HSE06+D3 predicts that a 2D sheet of trigonal Hf₂SnS₆ in P-31m, no. 162 (1L nanosheet) has a calculated band-gap energy of 1.68 eV.
HSE06 predicts that the (110) surface of BaRu2O8 in C2/m (4.7 Å film) (remark: doubtful) has a calculated band-gap energy of 1.30 eV.
PBEsol gives the rhombohedral Ba₂AuN(11-20) surface in R-3m, no. 166 (14.0 Å thick) a calculated band-gap energy of 0.43 eV.
HSE06 predicts that rhombohedral InGaCrAlO₆ in R3, no. 146 has a calculated band-gap energy of 3.94 eV.
mTASK predicts that the (010) facet of cobaltite (cobalt sulfarsenide) (5.5 Å thick) has a calculated band-gap energy of 0.64 eV. Experiment gives bulk CoAsS (cobaltite, Pca21) a band gap of 0.75 eV (298 K).
HSE06+D3(BJ) gives a 2D sheet of monoclinic Sb₄S₃Te₃ in P2/m, no. 10 (3L) (remark: doubtful: the cells may differ in a second way, such as a distortion that only some of them made, so their differences needn't come from the stated change) a calculated band-gap energy of 0.26 eV.
PBEsol+DMFT predicts that a (100)-cut slab of MnCoSn₄ (thickness ≈ 10 Å, Al substituted for the outermost Sn) has a calculated band-gap energy of 0.00 eV.
rVV10 predicts that monoclinic CdSn₂O₂Br₂ in C2/m, no. 12 has a calculated band-gap energy of 1.81 eV.
HISS gives the α-lithium azide(010) surface (9.9 Å thick) a calculated band-gap energy of 5.79 eV.
r2SCAN gives orthorhombic CuAuSn₈ in C222, no. 21 a calculated band-gap energy of 0.00 eV.
LDA predicts that the (100) surface of NbAs2 in C2/m (12.2 Å film) has a calculated band-gap energy of 0.00 eV. As measured, bulk NbAs2 (C2/m) has a band gap of 0 eV (a metal, no gap).
HSE06 gives the (100) surface of RhAg2F8 in C2/m (14.5 Å film) a calculated band-gap energy of 0.00 eV.
HSE06 gives the cubic RuIr₃(111) surface in Pm-3m, no. 221 (4.4 Å thick) a calculated band-gap energy of 0.00 eV.
r2SCAN predicts that the tetragonal FeZn(110) surface in P4/mmm, no. 123 (5.4 Å thick) has a calculated band-gap energy of 0.00 eV.
HSE06 gives the (010) surface of K2HgCl4 in C2/m (6.2 Å film) a calculated band-gap energy of 3.44 eV.
HSE06 gives monoclinic MgCd₃HgSeTe₄ in Cm, no. 8 a calculated band-gap energy of 1.29 eV.